{"formula": "B5N2P2As", "sg": "I-4m2", "xc": "BEEF-vdW", "transverse sound velocity vt of the polycrystalline aggregate [km s⁻¹]": 6.802, "θD from elastic constants [K]": 1041}
{"formula": "strontium zirconium tin oxide (Sr2ZrSnO6)", "sg": "C2/m", "xc": "r2SCAN meta-GGA", "static relative permittivity": 23}
{"formula": "MgLu2HfO6", "sg": "R-3", "xc": "DFT-LDA", "remark": "doubtful: it includes the strain energy of another functional's geometry", "enthalpy of formation [eV atom⁻¹]": -3.7}
{"formula": "Ca2NiRh intermetallic", "sg": "Immm", "xc": "WC", "density of states within about 0.4 eV of the Fermi energy [states/eV per atom]": 0.571}
{"formula": "scandium aluminum fluoride (Sc2AlF9)", "sg": "P-3m1", "xc": "r2SCAN meta-GGA", "mean electronic dielectric constant ε∞": 2.045, "orientationally averaged refractive index in the long-wavelength limit": 1.430, "birefringence n∥ − n⊥ relative to the optic axis": 0.001}
{"formula": "lutetium hafnium nitride (Lu2HfN3)", "sg": "P-3m1", "xc": "r2SCAN+SOC", "density of states within about 0.2 eV of the Fermi energy [states/eV per atom]": 0.161}
{"formula": "Nb4GaSiN2", "sg": "P-6m2", "xc": "DFT (PBEsol)", "lowest optical phonon frequency at Γ (imaginary shown as negative) [cm^-1]": 96.34, "ab-plane electron-phonon resistivity at room temperature [μΩ cm]": 24.96, "phonon-induced electrical resistivity in the c direction at room temperature [μΩ cm]": 83.20, "λep": 0.700, "electron mean free path (EMFP) at room temperature [nm]": 4.085}
{"formula": "paramelaconite (Cu4O3)", "xc": "r2SCAN meta-GGA", "lattice constant a [Å]": 5.803, "length of lattice vector c [Å]": 9.846, "density ρ [g/cm³]": 6.053, "avg. NN distance rNN [Å]": 1.860, "experiment": "a = 5.837, c = 9.932 Å (diffraction), density 6.04 g/cm³ (paramelaconite, tetragonal)"}
{"formula": "Rb2NaInI2Cl2", "sg": "P2/m", "xc": "r2SCAN+SOC", "electron effective mass [mₑ]": 0.67}
{"formula": "Si2N2O", "sg": "Cmc21", "xc": "AFQMC", "cohesive energy [eV atom⁻¹]": 6.229}
{"formula": "SrLu2S4", "sg": "Fd-3m", "xc": "DFT (PBEsol)", "ν_VRH": 0.427}
{"formula": "Cu2HgSiS4", "sg": "Pc", "xc": "r2SCAN+SOC", "calculated Eg [eV]": 1.0}
{"formula": "Ti3Mo5 intermetallic", "sg": "Cmmm", "xc": "DFT-LDA", "density of states within about 0.2 eV of the Fermi energy [states/eV per atom]": 1.255}
{"formula": "tetragonal SrRuO3", "sg": "I4/mcm", "case": "+2% uniaxial strain along [001], other dimensions held", "xc": "MACE-MPA-0 (machine-learned potential)", "energy relative to the unstrained structure [meV/atom]": 3.664, "uniaxial tensile stress (negative in compression) [GPa]": 4.484}
{"formula": "MoIr5 intermetallic", "sg": "Cmmm", "xc": "DFT (PBEsol)", "lowest optical phonon frequency at Γ (imaginary shown as negative) [cm^-1]": 105.6}
{"formula": "AlB2-type ScB2", "case": "-1.5% uniaxial strain along [0001]", "xc": "SevenNet-0 (machine-learned potential)", "mean atomic volume [A^3/atom]": 10, "experiment": "unstrained ScB2 (P6/mmm): volume 10.08 Å³/atom (diffraction)"}
{"formula": "ScAg2Zn3 intermetallic", "sg": "P6/mmm", "xc": "PET-MAD-S 1.6 (machine-learned potential)", "second-order elastic constant C44 [GPa]": 36.23, "ν_VRH": 0.287, "vL (polycrystal) [km s⁻¹]": 4.400, "transverse sound velocity vt of the polycrystalline aggregate [km s⁻¹]": 2.406, "θD from elastic constants [K]": 311.2}
{"formula": "CuAlC4N4", "sg": "P-43m", "xc": "TPSS", "mean atomic volume [A^3/atom]": 20}
{"formula": "palladium gallium selenide (Pd5GaSe)", "sg": "P4/mmm", "xc": "HSE06 hybrid DFT", "density of states within about 0.2 eV of the Fermi energy [states/eV per atom]": 0.345}
{"formula": "SrCaAlTaO6", "sg": "F-43m", "xc": "DFT-LDA", "remark": "doubtful: the cell and its end members may not have kept one structure", "enthalpy of mixing ΔH_mix from the Fm-3m end members Sr2AlTaO6 and Ca2AlTaO6 [meV/atom]": 3.358}
{"formula": "potassium lithium zirconium telluride (K2Li2ZrTe4)", "sg": "C222", "xc": "rev-vdW-DF2", "mean atomic volume [A^3/atom]": 34}
{"formula": "KYSTe", "sg": "R3m", "xc": "DFT (PBEsol)", "lowest optical phonon frequency at Γ (imaginary shown as negative) [cm^-1]": 97.91, "mean electronic dielectric constant ε∞": 6.339, "orientationally averaged refractive index in the long-wavelength limit": 2.518, "birefringence n∥ − n⊥ relative to the optic axis": -0.497}
{"formula": "In3PSb2", "sg": "P3m1", "xc": "r2SCAN meta-GGA", "density of states within about 0.2 eV of the Fermi energy [states/eV per atom]": 0.035}
{"formula": "Cd2Zn2S3Te", "sg": "R3m", "xc": "MACE-MPA-0 (machine-learned potential)", "enthalpy of formation [eV atom⁻¹]": -0.6}
{"formula": "barium silver arsenide (Ba4AgAs)", "sg": "P2/m", "xc": "HSE06+D3(BJ)", "mean atomic volume [A^3/atom]": 48}
{"formula": "Ta2Ni intermetallic", "sg": "Fmmm", "xc": "r2SCAN meta-GGA", "lowest optical phonon frequency at Γ (imaginary shown as negative) [cm^-1]": 89.07}
{"formula": "ZrSe2I2", "sg": "C2/m", "xc": "HSE06+D3", "calculated Eg [eV]": 2.0}
{"formula": "Ga2SbAs", "sg": "Cm", "xc": "optPBE-vdW", "enthalpy of mixing ΔH_mix from the P63mc end members GaAs and GaSb [meV/atom]": 28.52}
{"formula": "CeAu2Mg intermetallic", "sg": "Fm-3m", "xc": "DFT-LDA", "magnetic moment [Bohr magnetons per atom]": 0.1}
{"formula": "Al3GaC2O2", "sg": "Fmm2", "xc": "r2SCAN meta-GGA", "highest phonon frequency at q = 0 for the cell used in the calculation [cm^-1]": 824.7, "enthalpy of mixing ΔH_mix from the P-4m2 end members Al2CO and Ga2CO [meV/atom]": -15.61}
{"formula": "W2IrNi", "sg": "Pmmm", "xc": "r2SCAN+rVV10", "density of states within about 0.2 eV of the Fermi energy [states/eV per atom]": 0.642, "average vF [10⁵ m/s]": 3.917}
{"formula": "BaPt5 intermetallic", "sg": "P6/mmm", "xc": "DFT (PBEsol)", "ab-plane electron-phonon resistivity at room temperature [μΩ cm]": 20.55, "phonon-induced electrical resistivity in the c direction at room temperature [μΩ cm]": 14.03, "λep": 0.279, "electron mean free path (EMFP) at room temperature [nm]": 8.382}